Simulation summary

## Sr2YSbO6 in Fm-3m, No. 225
r2SCAN, of the electrons alone, at long wavelengths results
refractive index: 1.920
birefringence: 0.000

## L10 PtZn
anisotropic Eliashberg theory in PBEsol results
superconducting temperature by anisotropic Eliashberg theory: 0.0 K

## YAgZnP2 in P3m1, No. 156
BEEF-vdW results
formation energy: -0.67 eV per atom

## Fe2VAl in Fm-3m, No. 225
PBEsol, Reuss's bound at 300 K results
Reuss bulk modulus at 300 K by PBEsol: 231 GPa

## CeIn in Pmmm
r2SCAN meta-GGA results
net magnetic moment: 0.00 μB per atom

## L11 CoPt
r2SCAN meta-GGA results
density: 15.75 g/cm³
energy above competing phases: 89 meV/atom
cohesive energy: 5.23 eV/atom
states at Fermi level: 0.88 per eV per atom
measured: CoPt (P4/mmm): density = 15.5 g/cm³

## Li2PbO3 in C2/c
HSE06 hybrid DFT results
volume: 10.6 Å³ per atom

## wurtzite-stannite Cu2MgSnS4, temperature: 300, bands: hse06, carriers: holes, doping: 19
phonons at Γ and the response to a field (r2SCAN) results
static permittivity, as AMSET was given it: 9.7
polar phonon's effective energy: 38 meV

## Ca3GeN in Pm-3m, No. 221
r2SCAN meta-GGA results
density: 3.12 g/cm³
energy above competing phases: -2 meV/atom
cohesive energy: 3.85 eV/atom
states at Fermi level: 0.59 per eV per atom

## Heusler ScNi2Al
PBEsol, fully quasi-harmonic results
mean linear thermal expansion at 300 K in the full quasi-harmonic approximation by PBEsol: 13.4 10⁻⁶/K

## MgSnF6 in Fm-3m, No. 225
r2SCAN meta-GGA results
density: 3.49 g/cm³
energy above competing phases: 12 meV/atom
cohesive energy: 4.44 eV/atom

## Cs3CoF6 in Fm-3m, No. 225
r2SCAN meta-GGA results
electronic permittivity: 2.48
lowest optical vibration at Γ: -9 cm⁻¹
highest vibration at Γ, with the longitudinal shift: 591 cm⁻¹

## LiZnP in P4/nmm, No. 129
r2SCAN meta-GGA results
volume: 16.0 Å³ per atom
measured: LiZnP (F-43m): volume = 16.08 Å³/atom (diffraction)

## KGaSi in P6_3/mmc, No. 194
r2SCAN, of the electrons alone, at long wavelengths results
birefringence: 2.157
refractive index: 3.797

## Zr2AuH2 in I4/mmm, No. 139
r2SCAN meta-GGA results
net magnetic moment: 0.00 μB per atom

## cubic MgZrF6
DFT (PBEsol) results
calculated band gap: 6.94 eV